LDA predicts that HgMg3S2Se2 [P3m1] has a theoretical widest gap in the density of states around E_F of 1.104 eV and a theoretical E_LUMO − E_HOMO of 1.104 eV.
HSE06@PBE predicts that a neutral Al antisite on the In site in rhombohedral ordered In0.5Ga0.5AlO3 [R3] (simulation box of 40 atoms) has a theoretical widest gap in the density of states around E_F of 4.691 eV and a theoretical E_LUMO − E_HOMO of 4.691 eV.
HSE06@PBE predicts that substitutional Cl on the O site (4-fold site) in α-lithium metaborate (substitution level 1/16) has a theoretical widest gap in the density of states around E_F of 3.213 eV, a theoretical E_LUMO − E_HOMO of 2.475 eV, a net spin magnetic moment per cell of 1 Bohr magnetons and a largest local magnetic moment (spin contribution) of 0.111 Bohr magnetons. Measurements on undoped LiBO2 (P21/c) find an optical gap of 7.56 eV (vacuum-UV transmission cutoff).
PBEsol gives substitutional Ge on the Sn site in rhombohedral ordered Mg1.5Zn0.5SnO4 [R-3m] (substitution level 1/4) a theoretical widest gap in the density of states around E_F of 1.415 eV and a theoretical E_LUMO − E_HOMO of 1.415 eV.
PBE0@PBE predicts that a neutral Ga vacancy defect (site 2 of 2) in monoclinic AlGa4N6Y [Cm] (simulation box of 36 atoms) (remark: doubtful) has a theoretical widest gap in the density of states around E_F of 1.887 eV.
HSE06@PBE gives a neutral O vacancy defect (10-fold site) in tetragonal ordered Hf0.75Zr0.25O2 [P-42m] (simulation box of 24 atoms) a theoretical widest gap in the density of states around E_F of 3.647 eV and a theoretical E_LUMO − E_HOMO of 2.181 eV.
PBE gives substitutional Cl on the O site (site 1 of 8) in monoclinic ordered Hf0.5Zr0.25Ti0.25O2 [Pm] (substitution level 1/16) a theoretical widest gap in the density of states around E_F of 2.920 eV and a theoretical E_LUMO − E_HOMO of 0.471 eV.
B3LYP gives substitutional I on the Cl site in matlockite-type BaClF (substitution level 1/8) a theoretical widest gap in the density of states around E_F of 6.692 eV and a theoretical E_LUMO − E_HOMO of 6.692 eV.
HSE06@PBE predicts that orthorhombic Al6As2InP5 [Imm2] has a theoretical widest gap in the density of states around E_F of 1.869 eV and a theoretical E_LUMO − E_HOMO of 1.869 eV.
HSE06@PBE gives substitutional Mg on the Na site in orthorhombic NaAlI4 (sodium tetraiodoaluminate) [Pnma] (substitution level 1/4) a theoretical widest gap in the density of states around E_F of 2.622 eV, a theoretical E_LUMO − E_HOMO of 0.905 eV, a net spin magnetic moment per cell of 1 Bohr magnetons and a largest local magnetic moment (spin contribution) of 0.188 Bohr magnetons.
LDA predicts that a neutral Ga vacancy defect in rhombohedral ordered In0.5Ga0.5N [R3m] (simulation box of 28 atoms) (remark: doubtful: the moment doesn't fit the electron count, so bands are partly filled on this k-mesh) has a theoretical widest gap in the density of states around E_F of 0.283 eV and a theoretical E_LUMO − E_HOMO of 0.000 eV. Measurements on In0.5Ga0.5N (alloy, wurtzite, P63mc) find a band gap of 1.75 eV (film, 295 K, optical absorption).
PBE+D3 gives a neutral Mg vacancy defect in monoclinic MgGeO3 (magnesium metagermanate) [C2/m] (simulation box of 30 atoms) a theoretical widest gap in the density of states around E_F of 2.493 eV and a theoretical E_LUMO − E_HOMO of 0.000 eV. As measured, undoped MgGeO3 (Pbca) has an optical gap of 5.68 eV (polycrystal, 295 K, diffuse reflectance).
PBE0 predicts that a neutral Sn vacancy defect in trigonal HfS4Sn [P3m1] (simulation box of 24 atoms) has a theoretical widest gap in the density of states around E_F of 2.365 eV and a theoretical E_LUMO − E_HOMO of 2.365 eV.
PBE0 gives Ge4S2TeSe [Pm] a theoretical widest gap in the density of states around E_F of 1.678 eV and a theoretical E_LUMO − E_HOMO of 1.678 eV.
HSE06 predicts that substitutional Sr on the Mg site in cubic H6Mg2Os [Fm-3m] (substitution level 1/8) has a theoretical widest gap in the density of states around E_F of 4.453 eV and a theoretical E_LUMO − E_HOMO of 4.453 eV.
HSE06@PBE gives a neutral Al antisite on the B site (4-fold site) in trigonal ordered Ga0.5Al0.5BN2 [P3m1] (simulation box of 32 atoms) a theoretical widest gap in the density of states around E_F of 4.796 eV and a theoretical E_LUMO − E_HOMO of 4.796 eV.
PBE+D3(BJ) predicts that trigonal ordered W0.5Mo0.5SSe [P3m1] has a theoretical widest gap in the density of states around E_F of 0.638 eV and a theoretical E_LUMO − E_HOMO of 0.638 eV. Measurements on W0.5Mo0.5SSe (alloy, P63/mmc) find an optical gap of 1.74 eV (nanostructure, UV-Vis absorbance).
HSE06 predicts that a neutral Ni vacancy defect (site 2 of 2) in tetragonal KNiPS4 [P42/mnm] (simulation box of 28 atoms) (remark: doubtful) has a theoretical widest gap in the density of states around E_F of 0.502 eV.
HSE06@PBE predicts that substitutional As on the Sb site in hexagonal F10NaSb3 [P63] (substitution level 1/6) has a theoretical widest gap in the density of states around E_F of 6.208 eV and a theoretical E_LUMO − E_HOMO of 6.208 eV. In the lab, undoped F10NaSb3 (P63) shows a band gap of 5.0 eV.
HSE06 gives TlVC2 [R3m] a theoretical widest gap in the density of states around E_F of 0.810 eV and a theoretical E_LUMO − E_HOMO of 0.810 eV.
HSE06 gives substitutional Sn on the Sb site (site 1 of 3) in a sheet of BiSb3Se6 (substitution level 1/6) a theoretical widest gap in the density of states around E_F of 0.324 eV and a theoretical E_LUMO − E_HOMO of 0.000 eV.
PBEsol predicts that Mg substituting for Sc (site 3 of 3) in Sc5AlN6 [P2/m] (20% Mg) has a theoretical widest gap in the density of states around E_F of 0.461 eV and a theoretical E_LUMO − E_HOMO of 0.000 eV.
LDA predicts that substitutional Ge on the Sn site in tetragonal SnF2 (stannous fluoride) [P41212] (substitution level 1/8) has a theoretical widest gap in the density of states around E_F of 3.218 eV and a theoretical E_LUMO − E_HOMO of 3.218 eV.
PBEsol gives substitutional Sn on the Ga site in orthorhombic ordered Ga0.5Al0.5N [Pmc21] (substitution level 1/8) a theoretical widest gap in the density of states around E_F of 2.428 eV and a theoretical E_LUMO − E_HOMO of 0.000 eV.
LDA gives ScGaAl2O6 [R3] a theoretical widest gap in the density of states around E_F of 4.578 eV and a theoretical E_LUMO − E_HOMO of 4.578 eV.
r2SCAN predicts that Ge substituting for Bi in Na3BiSe4 [I-43m] (1 in 4) has a theoretical widest gap in the density of states around E_F of 1.398 eV and a theoretical E_LUMO − E_HOMO of 0.000 eV.
PBE gives substitutional Sn on the Sb site in tetragonal ordered In0.5Al0.5Sb [P-4m2] (substitution level 1/16) a theoretical widest gap in the density of states around E_F of 0.551 eV and a theoretical E_LUMO − E_HOMO of 0.000 eV.
HSE06 gives a neutral O vacancy defect (next to 1 O, 2 Si and 1 Sn) in orthorhombic ordered Sn0.25Si0.75O2 [Cmmm] (simulation box of 24 atoms) a theoretical widest gap in the density of states around E_F of 4.107 eV and a theoretical E_LUMO − E_HOMO of 4.107 eV.
PBE predicts that tetragonal GeO8Zr3 [I-42m] has a theoretical widest gap in the density of states around E_F of 4.153 eV and a theoretical E_LUMO − E_HOMO of 4.153 eV.
PBE gives a neutral P vacancy defect in trigonal Al3As2P [P3m1] (simulation box of 54 atoms) a theoretical widest gap in the density of states around E_F of 0.641 eV and a theoretical E_LUMO − E_HOMO of 0.000 eV.
LDA predicts that substitutional Br on the Se site in trigonal ordered GaSe0.25S0.75 [P3m1] (doped at 1 in 4, biaxially strained by -2.4% in the (0001) plane) (remark: doubtful: the moment doesn't fit the electron count, so bands are partly filled on this k-mesh) has a theoretical widest gap in the density of states around E_F of 0.996 eV and a theoretical E_LUMO − E_HOMO of 0.000 eV.
LDA predicts that a neutral Se vacancy defect in orthorhombic ordered ZnS0.25Se0.25Te0.5 [Amm2] (simulation box of 32 atoms) has a theoretical widest gap in the density of states around E_F of 1.053 eV and a theoretical E_LUMO − E_HOMO of 1.053 eV.